Calculated properties

* zirconium silicide (Zr2Si) [P4/nmm]: rMS-RPBEl (remark: doubtful: it includes the strain energy of another functional's geometry) formation energy -0.67 eV/atom; vs measured: Zr2Si (I4/mcm): formation enthalpy = -210 kJ/mol (298 K)
* calcium nickel nitride (Ca2NiN2) [C2/m]: PBEsol volume 14.7 Å³/atom; vs measured: Ca2NiN2 (I4/mmm): volume = 15.56 Å³/atom (297 K, diffraction)
* Mg2Al2FeS6 [C2/m]: PBEsol volume 17.2 Å³/atom
* MnFe4Co2Pd intermetallic [I4/mmm]: PBEsol volume 11.8 Å³/atom
* CsRb2ReO4 [I-42m]: SCAN mean electron effective mass 0.98 m_e
* titanium scandium nitride (Ti2ScN) [P6_3/mmc]: PBEsol formation energy -0.99 eV/atom
* iron cobalt palladium boride (Fe4Co3PdB4) [Amm2]: r²SCAN net magnetic moment 1.11 μB/atom
* Mg3Sn3Se2Te4 [C2/m]: HSE06 calculated band gap 0.22 eV
* rubidium sodium arsenide (RbNa5As2) [Immm], +1% (010) biaxial strain: HSE06 longest distance from Rb to its first shell of neighbours 3.889 Å, strain normal to the (010) plane -0.327 %
* sodium scandium titanium oxide (Na2ScTiO4) [P2/m], +1.6% (001) biaxial strain: r²SCAN volume 11.5 Å³/atom
* PbCdSn2TeSe3 [Pmm2]: PBEsol (remark: doubtful) density of states within about 0.4 eV of the Fermi level 0.132 states/eV per atom
* VAu intermetallic [Pm-3m]: r²SCAN mean Fermi velocity 4.629 10⁵ m/s, spin polarisation near the Fermi level 37.79 %, shear modulus (Hill average) 51.21 GPa, Young's modulus (Hill average) 137.7 GPa, largest spin moment on one atom 2.281 μB, Poisson's ratio (Hill average) 0.344
* pyrite-type PbO2 [Pa-3]: TM formation energy -0.95 eV/atom; vs measured: PbO2 (β, tetragonal, P42/mnm): formation enthalpy = -276.6 kJ/mol (298 K)
* AuBe5-type UNi5, +3% (001) biaxial strain: GAM volume 13.6 Å³/atom
* V5Ge [P-62m], on the lattice of Ti5Ge: HISS density of states within about 0.2 eV of the Fermi level 0.917 states/eV per atom
* Ti4AlC2Se [P-6m2]: PET-MAD-S 1.6 (machine-learned potential) (remark: without LO-TO splitting) highest zone-center phonon frequency 599 cm-1
* europium silver silicide (EuAg2Si2) [I4/mmm], +1.6% (110) biaxial strain: MS-PBEl net magnetic moment 1.35 μB/atom
* Fe2Cu4InGa intermetallic [P4/mmm]: PBEsol density 8.891 g/cm³, mean distance to the nearest neighbour 2.579 Å, lattice constant a 3.777 Å, lattice constant c 7.206 Å, mean distance from the Cu site to its 13 nearest neighbours 2.692 Å
* HfMo2Se4Te2 [Cm]: HSE06 density of states within about 0.2 eV of the Fermi level 0.356 states/eV per atom
* Mn2HfMoO8 [Cmmm]: r²SCAN (remark: doubtful) volume 10.7 Å³/atom
* Zr3S3Se2Te [P3m1], -0.8% (0001) biaxial strain: r²SCAN+D3(BJ) strain normal to the (0001) plane 0.422 %
* cobalt ruthenium palladium germanide (CoRu2PdGe4) [Pm]: PET-OMat-S (machine-learned potential) bulk modulus 157 GPa
* Y4AlSb5 [I4/m]: r²SCAN calculated band gap 0.00 eV
* Mn3FePd4 [P2/m]: PBEsol shortest distance from Pd to its first shell of neighbours 2.640 Å, longest distance from Pd to its first shell of neighbours 2.918 Å
* iron nickel boride (Fe2NiB2) [P4/mbm]: PBEsol volume 8.3 Å³/atom
* bismuth niobium oxide (BiNbO4) [P2/c]: SevenNet-0 (machine-learned potential) formation energy -2.10 eV/atom
* GeSn6C [R3m], P = 4 GPa: PET-OMat-S (machine-learned potential) volume 28.0 Å³/atom
* strontium calcium tin oxide (SrCaSn2O6) [P4/mmm]: PBEsol+D3 (remark: doubtful) hole mass (harmonic mean over directions) 0.991 m_e
* Ti2FeNi9 [P4/mmm]: r²SCAN volume 11.2 Å³/atom
* TaPd2Al intermetallic [P6_3/mmc]: AM05 density of states within about 0.2 eV of the Fermi level 0.618 states/eV per atom
* gallium hydride (Ga5H9) [I4mm], P = 0.5 GPa: rev-vdW-DF2 median energy of the optical transitions 4.749 eV
* HfGeSi2O8 [P3]: r²SCAN mean electron effective mass 0.61 m_e